Simulation summary

As measured, TiS2 (P-3m1) has a formation enthalpy of -407 kJ/mol (powder, thermochemical tables of Kubaschewski et al.). 1T-TiS2 [P-3m1] was studied in r2SCAN+rVV10, where its ΔEf equals -1.51 eV atom⁻¹.
In the lab, CuTlS2 (I-42d) shows a volume of 21.87 Å³/atom (diffraction). Within r2SCAN+rVV10, chalcopyrite CuTlS2 is found to have a volume per atom of 21.9 A^3/atom.